First-principles data

Within PET-OMat-S (machine-learned potential), MnRuAs (P-62m) (at a pressure of 6 GPa) is found to have a V/N of 14.2 Å^3/atom. Experimentally, MnRuAs (P-62m) at ambient pressure has a volume of 14.76 Å³/atom (diffraction).

Within PET-OMat-S (machine-learned potential), MgMnSeTe (Pmm2) (remark: not the ground state) is found to have a V/N of 29.5 Å^3/atom.

TiVSi4 (F222) (at 1.5 GPa) was studied in MACE-MPA-0 (machine-learned potential), where its V/N equals 13.1 Å^3/atom.

Within EAM (force field), Co2NiCu2 (P3m1) is found to have a V/N of 11.4 Å^3/atom.

ordered Cd0.25Zn0.75S (P3m1) ((10-10) biaxial strain, ε = +1.5%) was studied in DFT-LDA, where its V/N equals 20.6 Å^3/atom.

Within WC, BaTiO3 (Amm2) is found to have a V/N of 12.8 Å^3/atom. When BaTiO3 (Amm2) is measured, the volume is 12.87 Å³/atom (diffraction).

Pb3HgTe4 (R-3m) was studied in GGA-PBE, where its V/N equals 33.8 Å^3/atom.

Bi4N3F3 (C2/m) was studied in GGA-PBE, where its V/N equals 17.9 Å^3/atom.

Within PET-OMat-S (machine-learned potential), ordered RbAuI2.5Cl0.5 (Cm) ((100) biaxial strain, ε = -2%) is found to have a V/N of 41.5 Å^3/atom.

ZrMoSi4 (P2) (uniaxially strained by -0.8% along [001]) was studied in DFT-LDA, where its V/N equals 14.3 Å^3/atom.

Within DFT-LDA, FeCl2 (C2/m) (remark: not the ground state) is found to have a V/N of 18.7 Å^3/atom. In experiments on FeCl2 (R-3m), the volume is 21.91 Å³/atom (diffraction).

ordered Hg0.125Cd0.875S0.75Te0.25 (P3m1) ((0001) biaxial strain, ε = +2%) was studied in MACE-MPA-0+D3(BJ) (machine-learned potential), where its V/N equals 28.3 Å^3/atom.